r²SCAN run on Ni₃Zn₂O₈ (P6₃mc, hexagonal) finished: lattice constant a = 5.674 Å, lattice constant c = 9.066 Å
PBE run on Mg₆SnZnO₈ (C2/m, monoclinic), substitutional Al impurity at the Mg site (Al_Mg) (site 1 of 3), 16.7% Al-doped finished: lattice constant a = 10.90 Å, lattice constant b = 6.139 Å, lattice constant c = 5.430 Å, mean distance from the doped site to its 6 nearest neighbours = 1.943 Å, change in volume per atom = 1.407 %
PBE+D3(BJ) run on W₂MoVS₈ (Pmm2, orthorhombic), substitutional Sb impurity at the W site (Sb_W) (site 1 of 2), sublattice concentration 1/4 finished: lattice constant a = 3.228 Å, lattice constant b = 11.76 Å, lattice constant c = 5.601 Å, mean distance from the doped site to its 6 nearest neighbours = 2.544 Å, change in volume per atom = 4.041 %
r²SCAN run on Zn₂Sn₃O₈ (P6₃mc, hexagonal) finished: lattice constant a = 6.264 Å, lattice constant c = 9.310 Å
r²SCAN run on ZnAl2O4 spinel (Fd-3m) finished: lattice constant a = 8.081 Å; vs measured: a = 8.087 Å (spinel, quenched from 1473 K, X-ray diffraction)
PBEsol run on Zn₆S₅Se (P4̄m2, tetragonal) finished: lattice constant a = 3.822 Å, lattice constant c = 16.19 Å, density = 4.434 g/cm³, mean distance to the nearest neighbour = 2.332 Å, mean distance from S to its 4 nearest neighbours = 2.325 Å
PBE+D3(BJ) run on WTiS₂Te₂ (P6̄m2, hexagonal), substitutional Cl impurity at the Te site (Cl_Te), 12.5% Cl-doped finished: lattice constant a = 3.250 Å, lattice constant c = 13.39 Å, mean distance from the doped site to its 3 nearest neighbours = 2.422 Å, change in volume per atom = -0.306 %
PBE run on Sc₂BC₂ (I4/mmm, tetragonal) finished: lattice constant a = 3.330 Å, lattice constant c = 10.67 Å, density = 3.500 g/cm³, mean distance to the nearest neighbour = 1.782 Å, shortest distance between two atoms = 1.484 Å; vs measured: a = 3.326, c = 10.674 Å (diffraction)